Computed values

Crystal, Space group, System, Functional, Remark, Theoretical electronic band gap [eV], experimental value
Se6SnTaTi, No. 156, "ε_biax = +2% in the (10-10) plane, all other strains zero", HSE06+D3(BJ), -, 0.0, -
Al6CuLa, No. 123, -, r²SCAN-L, -, 0.0, -
MgSc2Cd, Fm-3m, on the lattice of MgSc2In, DFT-HSE06, -, 0.0, -
AlPd2, No. 36, lattice parameters set to Au2Al values, DFT-PBEsol, -, 0.0, -
CdMnS2, Pmm2, -, evGW@r²SCAN, not the ground state, 1.8, "Mn0.5Cd0.5S (alloy): optical gap = 2.24 eV (powder, direct-gap plot, (αhν)^2, diffuse reflectance Tauc plot)"
Cu2MgY, No. 123, lattice parameters set to MgScCu2 values, HSE03, -, 0.0, -
Ba4PPt, No. 10, "biaxial ε∥ = -0.5%, (010) plane", DFT-HSE06, -, 0.0, -
AlGaS2SrTe2, No. 30, -, r²SCANh, -, 2.9, -
Sc6S2Se2Te5, C2/m, -, vdW-DF-cx, -, 0.5, -
ordered In0.25Ga0.25Al0.5N, No. 12, at a pressure of 7.5 GPa, DD-RSH-CAM, -, 4.1, -
O6PbV2, No. 12, -, evGW0@r²SCAN, -, 4.2, O6PbV2 (Pnma): band gap = 2.6 eV
PtCuAl, Ama2, -, r²SCAN+SOC, -, 0.0, -